DFT results

In the lab, TiSi2 (Fddd) shows a volume of 14.14 Å³/atom (diffraction). According to r2SCAN0, C54-titanium disilicide has a volume of 13.7 Å³ per atom.
Experimentally, CoO (Fm-3m) has a volume of 9.68 Å³/atom (diffraction). According to revPBE, rock salt cobaltous oxide has a volume of 9.5 Å³ per atom.
When BaEu2ZnO5 (Pnma) is measured, the volume is 14.48 Å³/atom (diffraction). At the HSE level, BaEu₂ZnO₅ (space group Pnma, no. 62) shows a volume of 14.4 Å³ per atom.
In experiments on Ba3MgSb2O9 (P63/mmc), the volume is 14.21 Å³/atom (diffraction). At the GGA-PBEsol level, Ba₃MgSb₂O₉ (space group P6₃/mmc, no. 194) shows a volume of 14.2 Å³ per atom.
When ZrNi (Cmcm) is measured, the volume is 16.65 Å³/atom (diffraction). According to PET-OMat (a learned potential that was trained on PBE), at its own relaxed structure and not DFT's, B33 ZrNi (space group Cmcm) has a volume of 16.7 Å³ per atom.
At the rVV10 level, EuZn₂P₂ (space group P-3m1, no. 164) shows a volume of 20.1 Å³ per atom.
When Co3S4 (Fd-3m) is measured, the volume is 14.91 Å³/atom (diffraction). At the HSE06+D3 level, Co3S4 (space group Fd-3m) shows a volume of 15.0 Å³ per atom.
Experiment gives MgCu2 (Fd-3m) a volume of 14.42 Å³/atom (diffraction). According to vdW-DF-cx, C15 MgCu₂ has a volume of 14.2 Å³ per atom.
Measurements on PdTe2 (P-3m1) find a volume of 23.90 Å³/atom (113 K, diffraction). At the HSE level, PdTe2 (space group P-3m1) shows a volume of 24.4 Å³ per atom.
At the HSEsol level, scheelite-type BaWO4 (space group I41/a) shows a volume of 16.3 Å³ per atom.
Experiment gives HoAu2 (I4/mmm) a volume of 20.15 Å³/atom (diffraction). According to GGA-PBEsol, HoAu₂ (space group I4/mmm, no. 139) has a volume of 19.9 Å³ per atom.
In experiments on Tb (P63/mmc), the volume is 32.13 Å³/atom (diffraction). According to B3LYP, hcp elemental terbium (space group P6₃/mmc, no. 194) has a volume of 34.0 Å³ per atom.